Calculated properties

cubic NbRuNiAl [F-43m]; r2SCAN; volume per atom 14.0 Å³ per atom
LiHgBiF6 [P3]; optB88-vdW; volume per atom 12.8 Å³ per atom
trigonal LaYO3 [P3m1], superlattice period 1 + 1; optB88-vdW; volume per atom 15.1 Å³ per atom
AuLaO2 [R-3m]; PBEsol; volume per atom 18.9 Å³ per atom
tetragonal NiCu2 [I4/mmm], -1.6% uniaxial deformation along [110]; PET-OMAD-S (machine-learned potential); volume per atom 10.9 Å³ per atom
tetragonal Mg2Zr2Cd [I4/mmm]; PBEsol; volume per atom 21.3 Å³ per atom
cubic V [Fd-3m]; OFR2; volume per atom 13.5 Å³ per atom [lab value: V (Im-3m): volume = 13.72 Å³/atom (diffraction)]
wurtz-kesterite Cu2ZnSiS4, -1.5% (001) biaxial strain; PET-MAD-S 1.6+D3(BJ) (machine-learned potential); volume per atom 17.4 Å³ per atom [lab value: unstrained Cu2ZnSiS4 (Pmn21): volume = 18.26 Å³/atom (296 K, diffraction)]
orthorhombic Zr2V2SnGe [Imma]; PBEsol; volume per atom 17.8 Å³ per atom
K2HfCl2I4 [C2/m], +1.2% uniaxial strain along [001]; SevenNet-0 (machine-learned potential); volume per atom 39.9 Å³ per atom
monoclinic Ag3SnF7 [Cm]; PBEsol; volume per atom 14.2 Å³ per atom
orthorhombic Mo3AlGa2Sb3 [Fmm2], -2.4% (100) biaxial strain; r2SCAN; volume per atom 16.5 Å³ per atom